HfZr2GeO8 (space group P-4m2) / DFT-PBE / lattice constant a: 3.549 Å / lattice constant c: 10.73 Å / density: 6.903 g/cm³ / mean distance to the nearest neighbour: 2.018 Å / shortest distance from O to its first shell of neighbours: 1.979 Å / longest distance from O to its first shell of neighbours: 2.039 Å
cotunnite (PbCl2) (space group Pnma) / DFT-r2SCAN / lattice constant a: 7.659 Å / lattice constant b: 4.549 Å / lattice constant c: 9.163 Å / density: 5.786 g/cm³ / mean distance to the nearest neighbour: 2.857 Å / shortest distance from Pb to its first shell of neighbours: 2.835 Å [lab value: a = 7.605 Å (compiled crystal data, on the paper's own axes), density = 5.85 g/cm³ (293 K)]
K2OsCl5Br (space group I4mm) / DFT-PBE / lattice constant a: 7.103 Å / lattice constant c: 10.16 Å / density: 3.405 g/cm³ / mean distance to the nearest neighbour: 2.634 Å / shortest distance from Cl to its first shell of neighbours: 2.348 Å / longest distance from Cl to its first shell of neighbours: 2.362 Å
PZT 50/50 (space group Pmm2), +3.6% biaxial strain in the (001) plane / DFT-PBE / lattice constant a: 4.170 Å / lattice constant b: 8.257 Å / lattice constant c: 4.213 Å / density: 7.434 g/cm³ / mean distance to the nearest neighbour: 2.062 Å / shortest distance from Pb to its first shell of neighbours: 2.481 Å
InGa3Te4 (space group P3m1), +0.75% uniaxial strain along [1-100] / rVV10 / lattice constant a: 4.260 Å / lattice constant c: 16.87 Å / density: 5.249 g/cm³ / mean distance to the nearest neighbour: 2.674 Å / shortest distance from In to its first shell of neighbours: 2.659 Å / longest distance from In to its first shell of neighbours: 2.867 Å
WMoTe4 (space group P-6m2) / rVV10 / lattice constant a: 3.598 Å / lattice constant c: 14.24 Å / density: 8.220 g/cm³ / mean distance to the nearest neighbour: 2.767 Å / shortest distance from W to its first shell of neighbours: 2.769 Å / longest distance from W to its first shell of neighbours: 2.769 Å
rock-salt scandium bismuthide (space group Fm-3m) / DFT-PBE / lattice constant a: 6.027 Å / density: 7.704 g/cm³ / mean distance to the nearest neighbour: 3.014 Å [lab value: a = 5.954 Å (NaCl type, X-ray diffraction)]
WHfS2Te2 (space group P-6m2), +1% biaxial strain in the (0001) plane / rev-vdW-DF2 / lattice constant a: 3.558 Å / lattice constant c: 12.99 Å / density: 7.946 g/cm³ / mean distance to the nearest neighbour: 2.659 Å / shortest distance from Hf to its first shell of neighbours: 2.576 Å / longest distance from Hf to its first shell of neighbours: 2.576 Å
BaTiNi2Sb2 (space group R3m), +1% uniaxial strain along [0001] / DFT-PBEsol / lattice constant a: 4.249 Å / lattice constant c: 25.40 Å / density: 6.851 g/cm³ / mean distance to the nearest neighbour: 2.557 Å / shortest distance from Ni to its first shell of neighbours: 2.265 Å / longest distance from Ni to its first shell of neighbours: 2.604 Å
AgCrSeTe (space group R3m), +3% biaxial strain in the (0001) plane / DFT-PBEsol / lattice constant a: 3.934 Å / lattice constant c: 20.80 Å / density: 6.547 g/cm³ / mean distance to the nearest neighbour: 2.638 Å / shortest distance from Ag to its first shell of neighbours: 2.655 Å / longest distance from Ag to its first shell of neighbours: 2.855 Å
cadmium telluride / DFT-PBEsol / lattice constant a: 6.502 Å / density: 5.800 g/cm³ / mean distance to the nearest neighbour: 2.815 Å [lab value: a = 6.482 Å, density = 5.85 g/cm³ (polycrystal, hot-pressed)]
GdCo2SiC (space group Cmcm) / PBE+U / lattice constant a: 3.765 Å / lattice constant b: 10.50 Å / lattice constant c: 6.743 Å